| Formula | Space group | Case | measured | Method | Remark | Result |
|---|---|---|---|---|---|---|
| monoclinic InAlSTe | C2, No. 5 | - | - | revTPSS | doubtful: the gap is so narrow that the bands may be inverted | reciprocal of the direction-averaged inverse hole effective mass 0.411 m₀ |
| monoclinic CoNiB2(100) slab | C2/m, No. 12 | 3.6 Å thick film | - | PW91 | doubtful: it includes the strain energy of another functional's geometry | surface energy per unit area 2.36 J/m^2 |
| orthorhombic Sn2Si2CGe3 | Pmm2, No. 25 | - | - | MS2 | - | average DOS within approximately ±0.4 eV of the Fermi level 0.094 states/eV per atom |
| orthorhombic TiTaNbN3 | Pmm2, No. 25 | - | - | LDA | - | average DOS within approximately ±0.4 eV of the Fermi level 0.433 states/eV per atom |
| rhombohedral GeBiSbTe4 | R3m, No. 160 | ultrathin sheet, 1 ML | - | HSE06 | doubtful | CBM depth below vacuum 4.86 eV |
| GeSiO4 | Cmmm | F substituting for O (next to 2 Ge and 1 Si), 1 in 16 | - | SevenNet-l3i5 (machine-learned potential) | - | ΔE_sub 0.54 eV |
| tetragonal LiGaSe2(110) slab | I-42d, No. 122 | 6.2 Å thick film | - | r²SCAN | - | surface energy per unit area 0.47 J/m^2 |
| InI | Cmcm | - | volume 37.20 Å³/atom (diffraction) | r²SCAN | - | V/N 37.9 Å³ per atom |
| L10 NiPt(110) slab | P4/mmm, No. 123 | 3.8 Å thick film | - | PBEsol | - | E_vac − E_F 5.55 eV |
| monoclinic Ti3Cr2N5 | C2/m, No. 12 | - | - | PET-OMat-S (machine-learned potential) | - | bulk modulus B 226 GPa |
| trigonal In3P2As | P3m1, No. 156 | neutral arsenic monovacancy, 24-atom supercell, elemental reference states | - | PET-OMat-S (machine-learned potential) | - | E_f 2.08 eV |
| rhombohedral Al2PAs | R3m, No. 160 | - | - | HSE03 | - | computed minimum direct band gap 2.710 eV |